DFT results

| compound | space group | case | functional | result | experiment |
|---|---|---|---|---|---|
| Pb₂Ru | I4/mcm, #140 | 1.5 GPa | PET-MAD-S 1.6 (machine-learned potential) | lowest q = 0 optical phonon frequency ν_opt (minus sign if imaginary) 54.49 cm^-1 | - |
| monoclinic NbAlO₄ | - | - | r²SCAN | lowest q = 0 optical phonon frequency ν_opt (minus sign if imaginary) 124.9 cm^-1; average lattice thermal conductivity at 300 K 16.66 W/mK; direction-averaged lattice contribution to the thermal conductivity at 300 K with every element isotopically pure 16.66 W/mK | thermal conductivity = 2 W/(m K) (polycrystal, 90.6% dense, 298 K, laser flash with DSC heat capacity) |
| Mg2Zn2Se3Te | R3m | - | PET-OMAD-S (machine-learned potential) | lowest q = 0 optical phonon frequency ν_opt (minus sign if imaginary) 31.54 cm^-1 | - |
| SnCdPAs | I2₁2₁2₁, #24 | ε_biax = +1% in the (100) plane | r²SCAN | lowest q = 0 optical phonon frequency ν_opt (minus sign if imaginary) 52.37 cm^-1 | - |
| 3R-MoSe₂ | - | under uniaxial strain of -0.8% in the [0001] direction | r2SCAN+D3(BJ) | lowest q = 0 optical phonon frequency ν_opt (minus sign if imaginary) 171.3 cm^-1; average lattice thermal conductivity at 300 K 33.68 W/mK; in-plane (⊥ c) lattice thermal conductivity at 300 K 48.42 W/mK; lattice thermal conductivity in the c direction at 300 K 4.196 W/mK; direction-averaged lattice contribution to the thermal conductivity at 300 K with every element isotopically pure 36.88 W/mK | unstrained MoSe2 (P63/mmc): thermal conductivity = 2.5 W/(m K) (along c, 295 K, time-domain thermoreflectance), thermal conductivity = 30 W/(m K) (in the basal plane, 295 K, frequency-domain magneto-optical Kerr effect) |
| wurtzite-stannite CdCu₂SiSe₄ | - | under uniaxial strain of +2% in the [010] direction | PBEsol | lowest q = 0 optical phonon frequency ν_opt (minus sign if imaginary) 39.67 cm^-1 | - |
| TiAg₂BeSe₄ | I4̄2m, #121 | with the lattice vectors of BeAg₂TiS₄ | r²SCAN | lowest q = 0 optical phonon frequency ν_opt (minus sign if imaginary) -35.90 cm^-1 | - |
| NbTl₂RbSe₄ | I4̄2m, #121 | 2 GPa | PBEsol | lowest q = 0 optical phonon frequency ν_opt (minus sign if imaginary) 22.25 cm^-1 | - |
| Bi₃Y₃La₃Te₂Se | Cm, #8 | 1 GPa | PET-MAD-S 1.6 (machine-learned potential) | lowest q = 0 optical phonon frequency ν_opt (minus sign if imaginary) 41.10 cm^-1 | - |
| BaLi₂Na₂P₂ | R3̄m, #166 | - | HSE06 | lowest q = 0 optical phonon frequency ν_opt (minus sign if imaginary) 82.47 cm^-1 | - |
| Co₃VSe₄ | P4̄3m, #215 | - | r²SCAN | lowest q = 0 optical phonon frequency ν_opt (minus sign if imaginary) 87.95 cm^-1 | - |
| SiGeO4 | P1 | at 6 GPa | PBEsol | lowest q = 0 optical phonon frequency ν_opt (minus sign if imaginary) 88.16 cm^-1 | - |
| PdNiSi | P42/mmc | - | GAM | lowest q = 0 optical phonon frequency ν_opt (minus sign if imaginary) 145.5 cm^-1 | - |
| Co₃Si | Pm3̄m, #221 | ε_biax = +0.75% in the (111) plane | PBEsol | lowest q = 0 optical phonon frequency ν_opt (minus sign if imaginary) 189.8 cm^-1 | - |
| TiNbZrN₃ | P6₃22, #182 | - | MACE-MPA-0 (machine-learned potential) | lowest q = 0 optical phonon frequency ν_opt (minus sign if imaginary) 129.0 cm^-1 | - |
| AgAl₄LaS₈ | R3m, #160 | - | PET-OMat-S (machine-learned potential) | lowest q = 0 optical phonon frequency ν_opt (minus sign if imaginary) 30.56 cm^-1 | - |
| Hf2CO | P4/nmm | - | SevenNet-0 (machine-learned potential) | lowest q = 0 optical phonon frequency ν_opt (minus sign if imaginary) 69.19 cm^-1 | - |
| GaHfCo₂ | P4/mmm, #123 | (001)-plane biaxial strain: +3%, cell clamped out of plane | r²SCAN | lowest q = 0 optical phonon frequency ν_opt (minus sign if imaginary) 97.95 cm^-1 | - |
| Zn₄SSe₂Te | P4/mmm, #123 | - | PBEsol | lowest q = 0 optical phonon frequency ν_opt (minus sign if imaginary) -96.43 cm^-1 | - |
| monoclinic Ag₂CO₃ | - | - | PBEsol | lowest q = 0 optical phonon frequency ν_opt (minus sign if imaginary) 17.25 cm^-1 | - |
| inverse perovskite InLa₃O | - | - | r²SCAN | lowest q = 0 optical phonon frequency ν_opt (minus sign if imaginary) 86.67 cm^-1 | - |
| MoTiGe | Pmmn, #59 | - | PBEsol | lowest q = 0 optical phonon frequency ν_opt (minus sign if imaginary) 104.5 cm^-1; λep 0.580; electron mean free path λ (300 K) 2.905 nm | - |
| ZnPb₂Se₂Te | P3̄m1, #164 | - | PET-MAD-S 1.6 (machine-learned potential) | lowest q = 0 optical phonon frequency ν_opt (minus sign if imaginary) -39.44 cm^-1 | - |
| B1 BaO | - | ε_biax = +0.5% in the (001) plane | rigid-ion Morse (force field) | lowest q = 0 optical phonon frequency ν_opt (minus sign if imaginary) 263.2 cm^-1 | - |
| InZnCoZr | F4̄3m, #216 | - | SevenNet-l3i5 (machine-learned potential) | lowest q = 0 optical phonon frequency ν_opt (minus sign if imaginary) 102.8 cm^-1 | - |
| CuPtTi₄ | P4/mmm, #123 | - | r²SCAN | lowest q = 0 optical phonon frequency ν_opt (minus sign if imaginary) 95.06 cm^-1 | - |
| PdMn7 | Fm-3m | - | MACE-MPA-0 (machine-learned potential) | lowest q = 0 optical phonon frequency ν_opt (minus sign if imaginary) 61.92 cm^-1 | - |
| Cd₃BeTe₄ | P3m1, #156 | - | PBEsol | lowest q = 0 optical phonon frequency ν_opt (minus sign if imaginary) 23.28 cm^-1 | - |
| Cu₄TlS₃ | P4/mmm, #123 | - | PBEsol | lowest q = 0 optical phonon frequency ν_opt (minus sign if imaginary) 31.95 cm^-1 | - |
| La3YO | Pm-3m | at 1.5 GPa | HSE06 | lowest q = 0 optical phonon frequency ν_opt (minus sign if imaginary) 94.32 cm^-1 | - |
| Cd₂SSe | P4̄m2, #115 | - | r²SCAN | lowest q = 0 optical phonon frequency ν_opt (minus sign if imaginary) 38.25 cm^-1 | - |
| GaSc₆YN₈ | Cmmm, #65 | - | PBEsol | lowest q = 0 optical phonon frequency ν_opt (minus sign if imaginary) 75.38 cm^-1 | - |